DFT results

compound  symmetry  case  method  remark  result  experiment
Ni3InN  Pm-3m  neutral N vacancy  r2SCAN meta-GGA  -  vacancy-induced change in total magnetic moment 0.00 Bohr magnetons  -
S15 V7  P-1  -  r2SCAN+rVV10  -  E_f -0.98 eV per atom  -
As1 Ca1 Mg2 P1  P2₁/c  -  r2SCAN meta-GGA  -  cell volume per atom 22.3 Å3/atom  -
chalcopyrite AgAlS₂  I-42d  -  r2SCAN+rVV10  -  cell volume per atom 20.9 Å3/atom  volume = 20.80 Å³/atom (diffraction)
Tl2GeF6  R-3m  -  r2SCAN meta-GGA  -  calculated density 6.57 g/cm³; energy relative to competing phases -53 meV atom⁻¹; E_coh 3.94 eV per atom  -
Ba3 Nb2 O9(11-1) surface  Cm  -  r2SCAN meta-GGA  -  surface energy 0.62 J/m2  -
As1 B4 P3(110) surface  P-43m  -  r2SCAN+rVV10  -  surface energy 2.15 J/m2  -
Ag1 Al1 Ta1(001) surface  P2/m  slab: large  RPBE  -  RPBE adsorption energy of O 2.23 eV  -
Bi1 Na1 O3  C2/m  -  HSE06 hybrid DFT  -  calculated lowest direct bandgap 2.67 eV; calculated band gap including spin-orbit coupling 2.55 eV  Bi1 Na1 O3 (R-3): band gap = 2.6 eV
Li2 Mg1 Se2  P4₂/nmc  -  DD-r2SCANH with spin-orbit coupling  -  excess of the smallest direct bandgap over the fundamental bandgap at the DD-r2SCANH level 0.00 eV  -
Bi1 Ca2 I1  C2/c  -  a search for surface states (r2SCAN)  may differ on a face or cut of like energy; a narrow gap among heavy atoms, without spin-orbit coupling  calculated electronic gap of the surface 1.37 eV  -
V3CP  Cmcm  -  r2SCAN meta-GGA  -  E_f -0.79 eV per atom  -
As4 Cs4 Ti1 Zr1  I222  -  r2SCAN meta-GGA  -  cell volume per atom 39.2 Å3/atom  -
Mg1 Ru8 Zn1(001) surface  P2/m  slab: large  r2SCAN meta-GGA  -  E_ads(C) from r2SCAN 4.32 eV  -
As1 Ca1 Co1 O5  C2/c  spin polarisation off  r2SCAN meta-GGA  -  calculated density 4.70 g/cm³; E_coh 4.84 eV per atom; total DOS at the Fermi energy 0.122 per eV per atom  -
Al3 Bi6 Cs2 Hf15  P-3m1  -  r2SCAN+rVV10  -  compression modulus 49 GPa  -
Cs1 Cu1 Hf1 S1 Se2  Cmcm  -  r2SCAN meta-GGA  -  compression modulus 40 GPa  -
Rh2O3  Pbcn  -  r2SCAN meta-GGA  -  E_f -0.89 eV per atom  Rh2O3 (phase not stated): formation enthalpy = -0.79263 eV/atom (298 K)
Mn4 N5 Sc1  Immm  -  r2SCAN meta-GGA  -  calculated density 5.76 g/cm³; energy relative to competing phases 31 meV atom⁻¹; E_coh 4.96 eV per atom; total DOS at the Fermi energy 0.34 per eV per atom  -
BaY2Te4  Pnma  neutral Te vacancy, Te-rich  r2SCAN+rVV10  -  formation enthalpy 3.95 eV  -
Cu9Ta8O24  C2/m  -  r2SCAN meta-GGA  -  calculated density 7.11 g/cm³; energy relative to competing phases 80 meV atom⁻¹; E_coh 6.25 eV per atom; total DOS at the Fermi energy 0.17 per eV per atom  -
Ca2Pd3O5  Cmmm  -  r2SCAN meta-GGA  -  E_f -1.67 eV per atom  -
Ga1 I1 Te1  Pnma  -  r2SCAN+rVV10  -  shear modulus 11 GPa; Young's modulus 28 GPa  -
Ag4 O13 Ru4(100) surface  P2/c  -  r2SCAN meta-GGA  -  surface energy 0.72 J/m2  -
HfTiCu  P63/mmc  (11-24) surface  r2SCAN meta-GGA  -  electron work function 3.87 eV  -
Al2 Se4 Sn1  C2/c  -  r2SCAN+rVV10  -  calculated density 4.37 g/cm³; E_coh 3.94 eV per atom  -
Nb1 O14 Rb4 Sr2 Ta3  Amm2  -  r2SCAN meta-GGA  -  shear modulus 53 GPa; Young's modulus 133 GPa  -
N2 Na1 Sc6  P-3m1  -  r2SCAN meta-GGA  the magnetic order is undecided  net spin moment 0.25 μ_B/atom  -
Ge2 O10 Ru3  P2₁/c  -  r2SCAN meta-GGA  -  compression modulus 119 GPa  -
Ge2 Hf2 Na1 O1 V2  P4/nmm  -  r2SCAN meta-GGA  -  net spin moment 0.00 μ_B/atom  -
As2 Se7 Sr10(010) surface  P-1  -  r2SCAN meta-GGA  -  ionization energy 2.93 eV  -
Cs1 In2 Se6 Y3  P-1  -  r2SCAN+rVV10  -  cell volume per atom 31.1 Å3/atom  -